Computed values

Compound; Symmetry; Case; measured; Method; Remark; Result
gallium monotelluride; -; nanosheet, +1.5% in-plane biaxial strain; -; PBE+D3(BJ); -; CBM effective mass 0.28 m_e
ordered In₀.₅Ga₀.₅S; -; nanosheet, +1% in-plane biaxial strain; -; RPBE; doubtful; hole conductivity effective mass (directional harmonic mean) 2.691 m_e
Au1 Ge1 Ni2; Fm3̄m; -; -; MACE-MPA-0 (machine-learned potential); -; atomic volume 13.5 Å³/atom
BST 50/50; I4mm; -; -; rev-vdW-DF2; doubtful; hole conductivity effective mass (directional harmonic mean) 1.208 m_e
h-BN; P63/mmc; -1.5% biaxial strain in the (0001) plane; unstrained BN (P63/mmc): volume = 9.04 Å³/atom (diffraction); PBE+rVV10L; -; atomic volume 9.1 Å³/atom
Al2 Pd1 Ru1; P4/mmm; using the RuNiAl₂ cell parameters; -; GGA-PBEsol; -; "N(E_F) 0.194 states/eV per atom; ⟨v_F⟩ 8.081 10⁵ m/s"
C4 Ta2 Ti1 V1; Pmmm; ε_biax = +0.8% in the (010) plane; -; GGA-PBEsol; -; "longest C bond length in the first coordination shell 2.208 Å; relative change in the (010) interplanar spacing -0.257 %"
O2 Pb1 S1 Ti1; Pmm2; at p = 6 GPa; -; GGA-PBEsol; -; atomic volume 14.7 Å³/atom
cubic lead hafnium oxide; -; -; -; GGA-PBEsol; without LO-TO splitting; highest Γ-point phonon frequency 580 cm^-1
ordered CoGe₀.₂₅Si₀.₇₅; R3; at p = 3 GPa; -; GGA-PBE; -; "lattice parameter along the a axis 6.292 Å; lattice constant c 7.766 Å; density 7.345 g/cm3; average nearest-neighbor distance ⟨d_NN⟩ 2.325 Å; smallest first-neighbour distance of silicon 2.312 Å; longest Si bond length in the first coordination shell 2.786 Å"
AlB5N3Sb3; C2; -; -; r2SCAN+rVV10; -; calculated energy band gap 0.61 eV
Cd4 Hg4 S7 Se1; Pm; ε_biax = -0.5% in the (001) plane; -; Stillinger-Weber (force field); -; "strain energy per atom 0.469 meV per atom; average in-plane stress (tensile positive) -0.575 GPa"
Nb1 S4 W1; P6̄m2; ε_biax = +1.6% in the (0001) plane; -; vdW-DF-C09; -; atomic volume 18.5 Å³/atom
Cu1 Ta1; P6₃/mmc; -; -; PET-OMat-S (machine-learned potential); -; heat of formation 0.62 eV per atom
Sc5Al2Sb7; C2/m; -; -; MS2; doubtful: it includes the strain energy of another functional's geometry; heat of formation -0.62 eV per atom
Mg2PdZn; P4/mmm; +1% uniaxial strain along [001], other dimensions held; -; revPBE; without LO-TO splitting; highest Γ-point phonon frequency 269 cm^-1
4H-carborundum; -; ε_biax = +0.5% in the (0001) plane; -; non-SCC DFTB (tight binding); -; lowest optical phonon frequency at Γ (imaginary shown as negative) 201.0 cm^-1
Bi4 O3 Te3; -; nanosheet; -; HSE; -; calculated energy band gap 1.02 eV
ordered Mg₀.₅Cd₀.₅S; R3̄m; ε_biax = -1.5% in the (0001) plane; -; GGA-PBE; -; atomic volume 19.0 Å³/atom
Ba2 O6 Sn1 Zr1; Fm3̄m; -; -; GGA-PBEsol; -; "lowest optical phonon frequency at Γ (imaginary shown as negative) 17.61 cm^-1; relative permittivity ε_r (electronic contribution, averaged over directions) 4.648; static refractive index n(0) averaged over directions 2.156; signed birefringence (n_ε − n_ω) 0.000"
Nb1 Se4 W1; -; nanosheet; -; r²SCAN; doubtful: it includes the strain energy of another functional's geometry; heat of formation -0.77 eV per atom
As1 Cu3 Se3; R3c; -; As1 Cu3 Se3 (mgriite, Fd-3m): density = 4.9 g/cm³ (calculated from X-ray cell); r²SCAN; -; "density 6.164 g/cm3; average nearest-neighbor distance ⟨d_NN⟩ 2.427 Å; lattice parameter along the a axis 10.90 Å; lattice constant c 7.889 Å; average of the 3 shortest interatomic distances from the Cu site 2.450 Å"
ordered Mg₀.₃₇₅Cd₀.₆₂₅Te; Amm2; ordered Amm2 structure with 54% unlike-atom pairs; -; GGA-PBE; -; hole conductivity effective mass (directional harmonic mean) 0.254 m_e
La1 O6 Sc2 Y1; P3̄m1; -1.5% biaxial strain in (0001), no Poisson relaxation; -; GGA-PBE; -; calculated energy band gap 3.28 eV
Ge1 In8 O16 Si1; P1̄; at p = 2 GPa; -; TPSS; doubtful; hole conductivity effective mass (directional harmonic mean) 5.144 m_e
Mn1 Ni1 Sb1; I4̄m2; -; -; SevenNet-0 (machine-learned potential); not the ground state; heat of formation -0.18 eV per atom
Al1 In2 O6 Sc1; Cm; -; -; GGA-PBE; -; CBM effective mass 0.30 m_e
dinickel germanide; P6₃/mmc; at p = 6 GPa; -; GGA-PBEsol; -; mean density of states in a window of roughly ±0.2 eV centred on E_F 0.587 states/eV per atom
ZnCdTe2; P3m1; -0.75% uniaxial strain along [11-20]; -; PET-OMat-S (machine-learned potential); -; "strain energy per atom 0.248 meV per atom; uniaxial stress (tension positive) -0.322 GPa"
B2 Co1 Fe2 Ni1; Fmm2; ε_biax = +2.25% in the (001) plane; -; DFT-LDA; -; calculated energy band gap 0.00 eV
InAlP2; P-4m2; -1% uniaxial strain along [001]; -; GLLB-SC; -; CBM effective mass 0.33 m_e
Lu2 Sc1 Tl9; P3̄m1; -; -; PET-MAD-S 1.6 (machine-learned potential); -; atomic volume 25.3 Å³/atom